Within r²SCAN+rVV10, VS$_{3}$ (No. 11) is found to have a calculated VBM–CBM gap of 0.46 eV.
Cu$_{3}$Rh$_{2}$IrO$_{6}$ (No. 12) was studied in r2SCAN, where its density ρ equals 7.98 g cm⁻³ and its cohesive energy E$_{c}$ equals 4.62 eV per atom.
The (010) surface of SrReO4 (Ama2) was studied in r2SCAN, where its ΔE$_{ads}$ of undissociated H$_{2}$ at the r²SCAN level equals -0.07 eV.
Ta$_{6}$SnC$_{5}$ (No. 164) was studied in r2SCAN, where its average surface energy γ$_{avg}$ of the Wulff particle equals 1.57 J/m², its flatness of the equilibrium crystal shape equals 1.59, its equilibrium crystal shape (ECS) elongation equals 1, its sphericity of the Wulff shape equals 0.84 and its formation energy of a 5 nm nanoparticle equals -0.415 eV per atom.
B8 BaO was studied in PBEsol, where its density ρ equals 6.41 g cm⁻³ and its decomposition energy (negative if stable) equals -460 meV per atom. Experimentally, BaO (cubic, Fm-3m) has a density of 5.992 g/cm³ (single crystal, 298 K).
Within r2SCAN, a CsSc$_{4}$SnO$_{2}$Te$_{2}$(001) slab (No. 123) is found to have a WF of 0.85 eV.
Within HSE06, ilmenite NaBiO$_{3}$ (No. 148) is found to have a calculated E$_{g}$^dir of 2.87 eV, a bandgap calculated with spin–orbit coupling (SOC) of 2.81 eV, a density ρ of 6.47 g cm⁻³ and a decomposition energy (negative if stable) of -7 meV per atom. In the lab, NaBiO3 (R-3) shows a band gap of 2.6 eV and a density of 6.5 g/cm³ (given as relative density).
an Ir$_{3}$PtGaGe$_{3}$(001) slab (No. 6) was studied in RPBE, where its E$_{ad}$ of H using RPBE equals -0.51 eV, its *OH adsorption energy ΔE from RPBE equals -0.22 eV and its RPBE adsorption energy difference ΔE_H − ΔE_OH equals -0.29 eV.
Ti$_{6}$TlB$_{11}$ (No. 166) was studied in r2SCAN, where its formation energy equals -1.00 eV per atom.
Within r2SCAN, MnAs (Fm-3m) is found to have a cell volume per atom of 17.9 Å3/atom. When MnAs (Pnma) is measured, the volume is 16.73 Å³/atom (diffraction).
Li$_{2}$LuBiTe$_{4}$ (No. 10) was studied in r²SCAN+rVV10, where its net magnetic moment μ equals 0.00 μB/atom.
Within PBEsol, Ti$_{3}$V$_{2}$Si$_{3}$ (No. 193) is found to have a mean energy for a set of vacant lattice sites of 2.78 eV.
Li$_{11}$CuMo$_{6}$O$_{24}$ (No. 1) was studied in HSE06, where its cell volume per atom equals 13.7 Å3/atom.
Within r²SCAN+U, neutral V$_{Ni}$ in Ni$_{5}$O$_{8}$ (No. 166) is found to have a total magnetic moment change ΔM upon vacancy formation of 0.00 Bohr magnetons.
Li4Sr3CaGa3AlN8 (P-1) was studied in r²SCAN+U ΔSCF, scaled to measurement, where its estimated E$_{abs}$ (Ce³⁺, lowest 4f→5d) equals 1.84 eV.
Ru$_{3}$Zn (No. 11) was studied in r2SCAN, where its density ρ equals 11.28 g cm⁻³, its decomposition energy (negative if stable) equals 63 meV per atom, its cohesive energy E$_{c}$ equals 5.09 eV per atom and its D(E$_{F}$) equals 0.82 per eV per atom.
HgZn$_{2}$BeTe$_{4}$ (No. 121) was studied in r²SCAN+rVV10, where its density ρ equals 6.32 g cm⁻³ and its cohesive energy E$_{c}$ equals 2.65 eV per atom.
Within vdW-DF-cx, TiNF (No. 59) is found to have a cell volume per atom of 11.8 Å3/atom.
a Ti$_{2}$VO$_{6}$(013) slab (No. 12) was studied in r²SCAN+rVV10, where its surface energy equals 0.80 J/m².
a Sc$_{3}$Ni$_{2}$Si$_{3}$(010) slab (No. 63) (non-spin-polarized) was studied in r2SCAN, where its surface energy equals 1.31 J/m².
Within HSE06, Al2VO5 (Cmcm) (remark: the magnetic order is undecided) is found to have a largest site-resolved magnetic moment of 0.77 Bohr magnetons, a μ_0M_s of 0.15 T and a magnetic energy difference ΔE = E$_{other}$ − E$_{FM}$ (lowest-energy other order) of 0.0 meV per magnetic atom.
Within r²SCAN+rVV10, SrPdO3 (Pnma) is found to have a rigidity modulus of 46 GPa and a Young's modulus of 118 GPa.
Sr2BN2Br (R-3m) was studied in r2SCAN, where its formation energy equals -1.61 eV per atom.
Within r2SCAN, LaRu$_{2}$SbN (No. 63) is found to have a formation energy of -0.65 eV per atom.
Within r2SCAN, Cs$_{3}$MoO$_{5}$ (No. 139) is found to have a formation energy of -2.02 eV per atom.
Within r2SCAN, Ti$_{9}$Fe$_{4}$Ir$_{3}$Bi$_{2}$ (No. 99) is found to have an incompressibility of 114 GPa.
a SrAcAlTiO$_{6}$(100) slab (No. 216) was studied in r2SCAN (remark: may be polar), where its surface energy equals 1.62 J/m².
Within r²SCAN+U, Ca$_{4}$Ni$_{4}$MnO$_{3}$(PO$_{4}$)(P$_{2}$O$_{7}$)$_{3}$ (No. 1) (remark: the magnetic order is undecided) is found to have a net magnetic moment μ of 0.05 μB/atom.
Rh$_{2}$TiTe$_{6}$ (No. 162) was studied in r²SCAN+D4, where its cell volume per atom equals 26.1 Å3/atom.
Within r2SCAN, neutral V$_{Zn}$ in ZnSnP$_{2}$ (No. 115) is found to have a total magnetic moment change ΔM upon vacancy formation of 0.00 Bohr magnetons.
KNa$_{11}$Rh$_{6}$F$_{36}$ (No. 146) was studied in r2SCAN, where its density ρ equals 3.76 g cm⁻³, its decomposition energy (negative if stable) equals 28 meV per atom and its cohesive energy E$_{c}$ equals 3.78 eV per atom.
a HfMo$_{7}$(321) slab (No. 229) was studied in r2SCAN, where its surface energy equals 3.05 J/m².